LDA gives the (001) surface plane of tetragonal Ir8W (I4/mmm, tetragonal) (5.8-Å-thick slab) an electron work function of 5.06 eV.
r2SCAN predicts that the W_Mo defect (site 2 of 2) in rhombohedral MoO6Y3 (R-3, rhombohedral) (1 of 4 replaced) has a maximum site-projected spin moment of 1.985 μ_B.
r2SCAN gives the (10-10) surface plane of layered LiMoO2 (R-3m, rhombohedral) (4.0-Å-thick slab) a near-Fermi-level density of states (DOS, window half-width ≈ 0.2 eV) of 0.227 states/eV per atom.
r2SCAN predicts that the (100) surface of NaLiTe (Pnma) (11.4 Å film) has a valence band maximum below the vacuum level of 5.60 eV.
HSE06+D3(BJ) gives the P_Se defect (next to 2 Ta and 1 W) in triclinic S3SeTaW (P1, triclinic) (1 of 4 replaced) a near-Fermi-level density of states (DOS, window half-width ≈ 0.4 eV) of 0.294 states/eV per atom.
HISS predicts that the Al_Ni⁰ defect (site 1 of 3) in trigonal Al6CoNi3Ru2 (P3m1, trigonal) (cell size N_atoms = 36) has a near-Fermi-level density of states (DOS, window half-width ≈ 0.4 eV) of 0.243 states/eV per atom.
r²SCAN+SOC predicts that the (11-20) surface plane of trigonal CsTeTl (P3m1, trigonal) (9.9-Å-thick slab) has a calculated smallest direct gap of 1.542 eV.
rVV10 predicts that triclinic AsAuS4 (P-1, triclinic) has a calculated maximum gap around the Fermi energy of 1.009 eV and a calculated HOMO-LUMO gap of 1.009 eV.
PBEsol+DMFT predicts that 2H-niobium disulfide (P6_3/mmc, hexagonal) has a largest long-lived d-shell local moment in the paramagnetic state of 0.265 μ_B and a max. d-shell μ_inst of 1.694 μ_B.
r²SCAN+rVV10 gives the v_Se⁰ defect (site 2 of 2) in rhombohedral Pd3Se4 (R-3m, rhombohedral) (cell size N_atoms = 28) a near-Fermi-level density of states (DOS, window half-width ≈ 0.4 eV) of 0.360 states/eV per atom.
PBEsol predicts that the (100) surface plane of tetragonal Co8Rh (I4/mmm, tetragonal) (7.5-Å-thick slab) has a surface formation energy of 2.79 J/m².
SOGGA11 gives spinel FeS4Yb2 (remark: 4f moments left out) a near-Fermi-level density of states (DOS, window half-width ≈ 0.4 eV) of 0.477 states/eV per atom, a spin polarization near the Fermi level of -97.75 % and a maximum site-projected spin moment of 3.237 μ_B.
r2SCAN predicts that monoclinic Ba2S6SiSn (C2, monoclinic) (remark: doubtful: the cell and its end members may not have kept one structure) has an energy relative to the composition-weighted average of BaSiS3 and BaSnS3 in their C2/m forms of 19.80 meV/atom.
r2SCAN gives the (10-10) surface of Sc2Ir3Ga (P-3m1) (11.5 Å film) a surface formation energy of 2.27 J/m².
MACE-MPA-0 (machine-learned potential) predicts that rhombohedral Pt3Sn4 (R-3m, rhombohedral) has a Hill shear modulus of 27.92 GPa, a Hill-averaged Young's modulus of 76.74 GPa, a C11 of 133.0 GPa, a C12 of 89.90 GPa, a C13 of 75.42 GPa and a C33 of 170.2 GPa.
SOGGA gives tetragonal Al4V2Y (I4/mmm, tetragonal) a near-Fermi-level density of states (DOS, window half-width ≈ 0.2 eV) of 0.593 states/eV per atom.
r2SCAN predicts that the v_Ge⁰ defect (8-fold site) in hexagonal Ge4Zr5 (P6_3/mcm, hexagonal) (cell size N_atoms = 36) has a near-Fermi-level density of states (DOS, window half-width ≈ 0.4 eV) of 0.503 states/eV per atom.
PBEsol gives the v_Cr⁰ defect (site 1 of 2) in orthorhombic CrIr2Rh (Amm2, orthorhombic) (cell size N_atoms = 32) a near-Fermi-level density of states (DOS, window half-width ≈ 0.4 eV) of 0.860 states/eV per atom, a total spin magnetic moment of the cell of 0.000 μ_B and a maximum site-projected spin moment of 0.000 μ_B.
HSE12 predicts that the Fe_Pb defect (site 2 of 2) in rhombohedral NiO6Pb2Pt (R3, rhombohedral) (1 of 6 replaced) (remark: not the ground state; doubtful: the cell isn't fully relaxed) has a near-Fermi-level density of states (DOS, window half-width ≈ 0.4 eV) of 0.012 states/eV per atom, a total spin magnetic moment of the cell of 10 μ_B and a maximum site-projected spin moment of 4.207 μ_B.
r2SCAN predicts that the (11-20) surface of W6Ag (R-3) (11.9 Å film) has a near-Fermi-level density of states (DOS, window half-width ≈ 0.2 eV) of 0.773 states/eV per atom.
r2SCAN predicts that trigonal Pb2S3Se3Sn4 (P3m1, trigonal) has a calculated HOMO-LUMO gap of 0.095 eV.
optPBE-vdW predicts that the (11-20) surface plane of hexagonal CuLa2Si2Zn (P-6m2, hexagonal) (8.3-Å-thick slab) has a near-Fermi-level density of states (DOS, window half-width ≈ 0.2 eV) of 0.748 states/eV per atom.
r2SCAN predicts that the Nb_V defect in orthorhombic vanadium monoselenide (VSe) (Cmcm, orthorhombic) (1 of 16 replaced) has a unit-cell edge length a of 3.835 angstrom, a unit cell dimension b of 6.379 angstrom and a unit cell dimension c of 6.056 angstrom.
TM gives the Bi_S defect (site 3 of 3) in monoclinic hafnium trisulfide (HfS3) (P2_1/m, monoclinic) (1 of 24 replaced) (remark: doubtful: the moment doesn't fit the electron count, so bands are partly filled on this k-mesh) a calculated maximum gap around the Fermi energy of 0.355 eV and a calculated HOMO-LUMO gap of 0.000 eV. When undoped HfS3 (P21/m) is measured, the band gap is 1.95 eV.